1. monoclinic Ta2O5 (tantalum pentoxide) in C2/m, +2.4% strain along [100], no Poisson relaxation: DD-r2SCANH calculated band gap 5.64 eV [experiment: unstrained Ta2O5 (phase not stated): band gap 4.0 eV]
2. rhombohedral PtNi2Te3Se3 in R3: r2SCAN+rVV10 density 8.166 g/cm³, mean distance to the nearest neighbour 2.490 Å, lattice constant a 6.541 Å, lattice constant c 15.35 Å, mean distance from the Ni site to its 6 nearest neighbours 2.494 Å
3. NaTiS2 in P-3m1: DFT (PBEsol) volume 17.6 Å³ per atom [experiment: NaTiS2 (R-3m): volume 17.87 Å³/atom (diffraction)]
4. trigonal AuIn2SnBi in P3m1: HSE12s calculated band gap 0.00 eV
5. tetragonal Ir3Pt2Al5 in P4/mmm, +2% (001) biaxial strain, out-of-plane dimension fixed: hybrid DFT (HSE06) density of states within about 0.2 eV of the Fermi level 0.179 states/eV per atom
6. Ca3Al3Si2TaO14 in P321: DFT (PBEsol) mean electron effective mass 1.62 electron masses
7. orthorhombic Hf2NbIn in Cmcm: DFT (LDA) (remark: doubtful: it includes the strain energy of another functional's geometry) formation energy -0.13 eV per atom
8. tetragonal NaCu2VS4 in P-42m, +1.2% axial strain in the [110] direction: DFT (PBEsol) mean electron effective mass 2.72 electron masses
9. monoclinic Sn3SSeTe in Cm: DFT (PBEsol) volume 26.9 Å³ per atom
10. tetragonal Mn3Co4Si in I4/mmm: optPBE-vdW volume 11.4 Å³ per atom
11. monoclinic Zr2Hf2S7Se in Cm, pressure: 4 GPa: HSE12s calculated smallest direct gap 0.881 eV
12. W3VSe8 in P-6m2: rev-vdW-DF2 lattice constant a 3.311 Å, lattice constant c 26.04 Å, density 8.291 g/cm³, mean distance to the nearest neighbour 2.532 Å